First-principles data

[DFT-PBE] tetragonal ordered PbS0.75Se0.25 in I4/mmm (remark: doubtful: the gap is so narrow that the bands may be inverted): directional harmonic mean hole mass ⟨1/mh*⟩⁻¹ = 0.100 m₀
[PW91] Cr1 Ge2 Te6 W1, free-standing 2D crystal, in-plane εxx = εyy = +1.2% (remark: doubtful): vacuum work function = 4.6 eV
[vdW-DF] trigonal Cd1 Mg1 S1 Se1 in P3m1: calculated direct gap Eg,dir = 1.227 eV
[PET-MAD-S 1.6+D3(BJ) (machine-learned potential)] orthorhombic ordered Al0.5Ga0.5As in Pmn2_1: mean atomic volume = 23 Å^3/atom
[PET-OMAD-S (machine-learned potential)] trigonal AlSbO4 (aluminium antimonate) in P3_121, -1.5% equibiaxial strain in (0001): mean atomic volume = 15 Å^3/atom
[DFT-PBEsol] trigonal Ge1 P2 Yb1 in P3m1, at 2 gigapascals (remark: 4f levels left out): calculated band gap Eg = 0.0 eV
[rev-vdW-DF2] trigonal Al1 B1 C1 Se1 in P3m1: ΔEf = 0.3 eV atom⁻¹
[GW (G0W0@PBE)] rhombohedral SrTiO3 (strontium titanium oxide) in R3m: calculated band gap Eg = 3.7 eV; vs expt.: SrTiO3 (perovskite, Pm-3m): band gap 3.25 eV (ellipsometry)
[DFT-PBEsol] orthorhombic Nb3 Se8 W1 in Cmmm, at 6 gigapascals: D(E) averaged from about 0.4 eV below to about 0.4 eV above EF = 0.604 states/eV per atom
[DFT-r2SCAN] MoSeTe, sheet, +1.2% biaxial strain in its plane: strain energy = 3.701 meV atom⁻¹, average in-plane stress (tensile positive) = 1.434 N/m
[DFT-PBEsol] rhombohedral Co2 Ni2 Si7 W1 in R3m, +1% equibiaxial strain in (0001): calculated band gap Eg = 0.0 eV
[PBE+D3(BJ)] MgZnO2 in Cm, Cm order with 50% unlike pairs (remark: doubtful: it includes the strain energy of another functional's geometry): energy relative to the Cm ordering with 56% unlike pairs = 0.451 meV atom⁻¹